formula	space group	case	method	remark	result	experiment
orthorhombic ordered Sn₀.₅Ge₀.₅O₂	No. 65	-	PET-MAD-S 1.6 (machine-learned potential)	-	cell volume per atom 10.7 A^3/atom	-
cubic PtCuSb	No. 216	-	LDA	-	electronic density of states near the Fermi level (within about 0.2 eV) 0.447 states/eV per atom; average electron speed at the Fermi level 8.972 10⁵ m/s; Voigt–Reuss–Hill shear modulus 4.08 GPa; VRH-averaged elastic modulus E 12.13 GPa; C11 149.9 GPa; C12 148.5 GPa	-
cubic YO	No. 216	biaxially strained by +2% in the (110) plane	SCAN	-	electronic density of states near the Fermi level (within about 0.2 eV) 0.772 states/eV per atom; average electron speed at the Fermi level 3.876 10⁵ m/s	-
cubic Al₁₂Ti	No. 204	-	SevenNet-0 (machine-learned potential)	-	wavenumber of the lowest-lying optical phonon at the Brillouin zone centre (negative if imaginary) 108.3 1/cm	-
orthorhombic Mo₂P₃F₃	No. 65	at 1.5 GPa	r²SCAN	-	electronic density of states near the Fermi level (within about 0.2 eV) 0.385 states/eV per atom	-
ordered W₀.₅Mo₀.₅Te₂	-	freestanding sheet	GGA-PBE	-	calculated direct band gap 1.072 eV	-
orthorhombic NiSi	No. 59	biaxially strained by +0.75% in the (001) plane	GGA-PBE	-	electronic density of states near the Fermi level (within about 0.2 eV) 0.296 states/eV per atom; average electron speed at the Fermi level 5.738 10⁵ m/s; total energy per atom referenced to zero strain 1.203 meV atom⁻¹; half-trace of the in-plane stress tensor (compression negative) 2.256 GPa	-
matlockite (PbFCl)	No. 129	at 2 GPa	HSE06@PBE	-	calculated direct band gap 4.521 eV	PbFCl (P4/nmm) at ambient pressure: optical gap = 4.59 eV (single crystal, transmission edge)
orthorhombic CuCoNb	No. 74	+1.2% uniaxial deformation along [001]	r²SCAN	-	electronic density of states near the Fermi level (within about 0.2 eV) 0.926 states/eV per atom; spin polarization ratio near the Fermi energy 2.78 %; maximum spin magnetic moment on a single atom 1.693 μB; total energy per atom referenced to zero strain 0.852 meV atom⁻¹; σ_uniaxial (tensile > 0) 1.843 GPa	-
AgAl3	Cmmm	-0.8% uniaxial strain along [010]	GGA-PBE	-	electronic density of states near the Fermi level (within about 0.2 eV) 0.357 states/eV per atom	-
orthorhombic Ti₂ZrSr₃O₉	No. 65	biaxially strained by -1.5% in the (001) plane	MACE-MPA-0+D3(BJ) (machine-learned potential)	-	cell volume per atom 12.6 A^3/atom	-
Pb2TiHfO6	P4/mmm	-	WC	-	calculated energy band gap 1.64 eV	-
orthorhombic FeLi₃N₂	No. 72	-	GGA-PBEsol	-	net spin moment 0.12 μB/atom	-
cubic ZrCu	No. 221	biaxially strained by +2% in the (111) plane	GGA-PBE	-	electronic density of states near the Fermi level (within about 0.2 eV) 1.441 states/eV per atom; average electron speed at the Fermi level 2.815 10⁵ m/s; total energy per atom referenced to zero strain 7.666 meV atom⁻¹; half-trace of the in-plane stress tensor (compression negative) 3.450 GPa	-
Al	-	-	rev-vdW-DF2	-	C44 29.28 GPa; ν_H 0.338; polycrystalline longitudinal elastic wave velocity v_l 6.339 km/s; S-wave velocity of the polycrystalline material 3.137 km/s; θ_D from the mean sound velocity 411.0 K	C44 = 28.53 GPa (single crystal, 298 K), Poisson's ratio = 0.35 (fcc), longitudinal speed of sound = 6300 m/s, or 6.3 km/s (mean value), transverse speed of sound = 3.04 km/s (polycrystal, 295 K), Debye temperature = 390 K (fcc, 298 K)
AlN	-	-	PBE0@PBE	-	calculated energy band gap 6.17 eV	band gap = 6.3 eV (2H wurtzite, direct)
orthorhombic AlAgSeS	No. 24	-3% (001) biaxial strain, out-of-plane dimension fixed	HSE	-	calculated direct band gap 2.932 eV	-
Sn	P63/mmc	-	GGA-PBE	doubtful	D_calc 5.366 g/cm3	Sn (white tin, I41/amd): density = 7.3 g/cm³ (293 K)
tetragonal ordered Zn₀.₅Hg₀.₅S	No. 115	-	SevenNet-0 (machine-learned potential)	-	formation energy -0.45 eV atom⁻¹	-
stishovite (SiO2)	P42/mnm	-	PW91	-	calculated energy band gap 5.19 eV	optical gap = 8.75 eV (single crystal, 290 K, optical absorption threshold)
tetragonal NiCo₂Fe₃	No. 123	biaxially strained by -3.6% in the (001) plane	GGA-PBEsol	-	cell volume per atom 11.1 A^3/atom	-
anatase (TiO₂)	-	biaxially strained by +1.5% in the (001) plane	GFN1-xTB (tight binding)	-	cell volume per atom 10.3 A^3/atom	unstrained TiO2 (I41/amd): volume = 11.17 Å³/atom (diffraction)
Mg2CdZn3O6	Cm	-2.25% uniaxial strain along [001]	vdW-DF-cx	-	directional harmonic mean hole mass ⟨1/m_h*⟩⁻¹ 0.753 m0; total energy per atom referenced to zero strain 1.873 meV atom⁻¹; σ_uniaxial (tensile > 0) -2.048 GPa	-
AlB2-type YB₂	-	-	PET-MAD-S 1.6 (machine-learned potential)	-	cell volume per atom 12.2 A^3/atom	volume = 12.12 Å³/atom (diffraction)
rhombohedral PbSiBi₂	No. 160	-	vdW-DF-C09	-	cell volume per atom 32.3 A^3/atom	-
fcc Co	-	non-spin-polarized	PW91	-	cell volume per atom 10.3 A^3/atom	Co (Fm-3m): volume = 11.13 Å³/atom (291 K, diffraction)
rhombohedral MnMg₄O₅	No. 166	-	GGA-PBE	-	maximum spin magnetic moment on a single atom 4.434 μB	-
PtNi3GeSi3	Pm	+3% uniaxial strain along [100], other dimensions held	GGA-PBE	-	electronic density of states near the Fermi level (within about 0.2 eV) 0.295 states/eV per atom	-
trigonal ordered Cd₀.₅Zn₀.₅S₀.₇₅Se₀.₂₅	No. 156	biaxially strained by +1% in the (0001) plane	MACE-MPA-0 (machine-learned potential)	without LO-TO splitting	highest optical phonon frequency at Γ 301 1/cm	-
In2GaAlO6	P-6m2	+1.5% biaxial strain in the (11-20) plane	GGA-PBE	-	cell volume per atom 11.8 A^3/atom	-
Ca2AgInO4	P4/mmm	-	HSE06@PBE	-	calculated direct band gap 3.234 eV	-
tetragonal PdRuMn₆N₂	No. 123	biaxially strained by +0.75% in the (001) plane	GGA-PBE	doubtful	net spin moment 1.23 μB/atom	-